Calculated properties

At the r²SCAN0 level, CsB2F7 [P1] shows a calculated bandgap of 11.57 eV.
According to r²SCAN, Nb2CrB6 [P6/mmm] (spin-paired calculation) has an E_f of -0.56 eV atom⁻¹.
According to r²SCAN+rVV10, Rb2NiBr6 [P2/m] has a density of 3.97 g cm⁻³, a decomposition energy (negative if stable) of 46 meV/atom and an energy of cohesion of 2.83 eV atom⁻¹.
At the r²SCAN level, V4C3 [R-3m] shows a density of 5.86 g cm⁻³, a decomposition energy (negative if stable) of 60 meV/atom, an energy of cohesion of 6.51 eV atom⁻¹ and an electronic density of states at the Fermi level N(EF) of 0.42 per eV per atom.
According to r²SCAN, ScTaBe2B2 [P-3m1] has a mean atomic volume of 10.8 Å³/atom.
At the r²SCAN level, K3Ca(PO4)2 [C2/m] (remark: the magnetic order is undecided) shows a largest atom-resolved magnetic moment of 0.31 μ_B, a magnetic polarization J of 0.06 T and a lowest energy among non-FM spin configurations, referenced to FM of 0.0 meV per magnetic atom.
At the HSE06 level, Cu2Ni2MnF10 [P42/mnm] shows a calculated bandgap of 2.58 eV.
At the HSEsol level, NbS2I2 [P-1] shows a calculated bandgap of 2.25 eV.
According to HSE06, Rb3As2I9 [P-3m1] has a calculated direct gap Eg^dir of 1.90 eV.
According to r²SCAN with independent particles and HSE06's gap, at long wavelengths, LiAlSeBr2 [C2221] (gap: HSE06, wavelength: 589, thickness: 500) has a n(0) (IPA) of 1.86 and an independent-particle birefringence Δn in the long-wavelength limit of 0.005.
At the PBE level, Y2ZrC2Cl2 [R-3m] shows a magnetic moment of 0.00 Bohr magnetons per atom.
At the HSE06 level, La2Br2Cl [C2/m] shows a calculated bandgap of 0.71 eV.
At the r²SCAN+rVV10 level, LiMnGeF7 [P3] (remark: the magnetic order is undecided) shows a largest atom-resolved magnetic moment of 4.23 μ_B, a magnetic polarization J of 0.17 T and a lowest energy among non-FM spin configurations, referenced to FM of -15.5 meV per magnetic atom.
At the r²SCAN level, Sr2ZrTiO6 [P21/c] shows a mean atomic volume of 12.9 Å³/atom.
Measurements on NaFeCl4 (P212121) find a volume of 26.45 Å³/atom (diffraction). At the r²SCAN+U+rVV10 level, NaFeCl4 [P212121] shows a mean atomic volume of 25.0 Å³/atom.
According to r²SCAN, Y3Rh8B6 [Fmmm] has an E_f of -0.79 eV atom⁻¹.
When NiAl2O4 (spinel, Fd-3m) is measured, the optical gap is 3.34 eV (ceramic, 298 K, direct-transition plot, UV-Vis absorption). At the HSE06 level, inverse spinel NiAl2O4 [Imma] shows a calculated bandgap of 5.06 eV.
According to r²SCAN, TiNbAl2 [P4/mmm] has a density of 4.97 g cm⁻³, a decomposition energy (negative if stable) of -6 meV/atom, an energy of cohesion of 5.00 eV atom⁻¹ and an electronic density of states at the Fermi level N(EF) of 0.52 per eV per atom.
According to HSE06, LiSr4Al3N6 [Im-3m] has a calculated bandgap of 0.88 eV.
At the r²SCAN+U level, Ca3CoFe4O12 [I41/acd] shows a mean atomic volume of 11.7 Å³/atom.
At the PBE level, BaEuSc2O5 [P4/mmm] shows a mean atomic volume of 14.8 Å³/atom.
When FePO4 (phase not stated) is measured, the formation enthalpy is -299.6 kcal/mol (298 K). According to r²SCAN+U, FePO4 [I-4] has an E_f of -2.17 eV atom⁻¹.
At the r²SCAN level, NbPdP8 [C2] shows a calculated bandgap of 0.00 eV.
According to PBEsol, KAcTe2 [R-3m] has a magnetic moment of 0.00 Bohr magnetons per atom.